Computed values

tetradymite (Bi₂Te₂S); QSGW with the vertex; band gap by QSGW with the vertex 0.68 eV; least direct gap by QSGW with the vertex 0.68 eV [measured: band gap 0.22 eV (polycrystal, from the Seebeck coefficient against temperature)]
BaSrCoN2 [C2/m]; r2SCAN meta-GGA; formation energy -0.59 eV/atom